## SnGeO2 in I4mm
r2SCAN+rVV10 results
density: 6.008 g/cm³
mean distance to the nearest neighbour: 2.096 Å
lattice constant a: 5.199 Å
lattice constant c: 18.27 Å

## rock-salt LiCl in Fm-3m
PBE+D3 results
volume: 16.4 Å³/atom
expt.: volume = 17.00 Å³/atom (diffraction)